Simulation summary

Crystal  Space group  System  Theory  Remark  Result  measured
ScBi2SbSe6  R3m  -  PET-OMAD-S+D3(BJ) (machine-learned potential)  without LO-TO splitting  highest optical phonon frequency at Γ 263 cm⁻¹  -
Lu2InGaO6  P-3m1  -  GGA-PBE  -  directional harmonic mean hole mass ⟨1/m_h*⟩⁻¹ 0.503 m0  -
WZrSe4  P-6m2  -  r²SCAN  doubtful  DOS within ~0.2 eV of E_F 0.161 states/eV per atom  -
SnAl4  R-3m  -  GGA-PBE  -  ΔH_f 0.13 eV/atom  -
Ge2SbInTe5  P3m1  P3m1 ordering, 30% unlike pairs  r²SCAN  -  DOS within ~0.4 eV of E_F 0.240 states/eV per atom  -
niobium mononitride  Fm-3m  -  GGA-PBE  -  DOS within ~0.2 eV of E_F 0.491 states/eV per atom; mean magnitude of the group velocity on the Fermi surface 8.010 10⁵ m/s; Hill shear modulus 123.0 GPa; Hill-averaged Young's modulus 325.5 GPa; elastic tensor component C11 641.6 GPa; elastic tensor component C12 139.6 GPa  shear modulus 165 GPa (Voigt average of elastic constants measured by neutron scattering), Young's modulus 400 GPa (sound velocity), C11 608 GPa (295 K, neutron scattering), C12 134 GPa (295 K, neutron scattering)
ordered Ga0.25Al0.75N  Cm  Cm ordering, 46% unlike pairs  SevenNet-0 (machine-learned potential)  -  energy relative to the Pm ordering -0.207 meV per atom  -
NaTl2CoF6  P-1  -  PBE+U  -  largest atomic spin magnetic moment 3.250 Bohr magnetons  -
HfZr3O8  P-4m2  -  PBEsol0  -  calculated band gap 6.48 eV  -
ordered Mg0.25Cd0.75Se  Amm2  ε_[100] = +1.5%, uniaxial  revPBE  -  m_e* 0.10 m0  -
CeAsO  P4/nmm  -  MACE-MPA-0 (machine-learned potential)  -  elastic tensor component C44 54.49 GPa; Hill-averaged Poisson ratio 0.220; speed of sound (longitudinal, polycrystalline) 4.830 km s⁻¹; S-wave velocity of the polycrystalline material 2.893 km s⁻¹; Debye temperature from elastic constants 365.8 K  -
IrAgCdSn  P21  +1.6% equibiaxial strain in (100)  PET-OMAD-S (machine-learned potential)  -  energy relative to the unstrained structure 4.863 meV per atom; mean in-plane stress (negative in compression) 2.516 GPa  -
NaNCO  R3m  -  HSE06@PBE  -  calculated band gap 5.88 eV  -
HfZrTi2O8  C222  +1.5% biaxial strain in the (001) plane, other dimensions held  PET-OMat-S (machine-learned potential)  -  energy relative to the unstrained structure 6.673 meV per atom; mean in-plane stress (negative in compression) 5.311 GPa  -
LiZnN  P-43m  -  GGA-PBE  -  birefringence (n_e − n_o) 0.000  -
NbWS4  P-6m2  +1% equibiaxial strain in (0001)  PBE+D3(BJ)  -  a 3.256 angstrom; cell parameter along the c axis 11.96 angstrom; density ρ 6.123 g/cm3; ⟨d_NN⟩ 2.442 angstrom; shortest Nb nearest-neighbour distance 2.455 angstrom; largest Nb–ligand distance in the first coordination shell 2.455 angstrom  -
SiPb  F-43m  -  SCAN  -  DOS within ~0.2 eV of E_F 0.059 states/eV per atom; energy difference ΔE with respect to the I-4m2 phase -215.9 meV per atom  -
YLuSi2O7  C2  +1.6% strain along [001], no Poisson relaxation  r²SCAN  doubtful  directional harmonic mean hole mass ⟨1/m_h*⟩⁻¹ 2.758 m0  -
CoNiB  Ima2  -0.8% equibiaxial strain in (001)  GGA-PBEsol  -  net magnetization 0.09 μB/atom  -
ordered RbTa0.5Nb0.5O3  P4/mmm  -  MACE-MPA-0 (machine-learned potential)  -  ΔH_f -2.61 eV/atom  -
La2LuAlO6  R3  -  MACE-MPA-0 (machine-learned potential)  -  cell volume per atom 14.0 Å³/atom  -
LiNiHfO4  Cmcm  -  PBE+U  -  ΔH_f -2.34 eV/atom  -
Co2Ni3Si10  R-3m  ε_[0001] = +1%, uniaxial  GFN1-xTB (tight binding)  -  cell volume per atom 14.4 Å³/atom  -
Rb4GaVF12  P-3m1  ε_[0001] = -3%, uniaxial  PET-MAD-S 1.6 (machine-learned potential)  -  energy relative to the unstrained structure 1.009 meV per atom; stress along the uniaxial loading direction (positive for tension) -0.656 GPa  -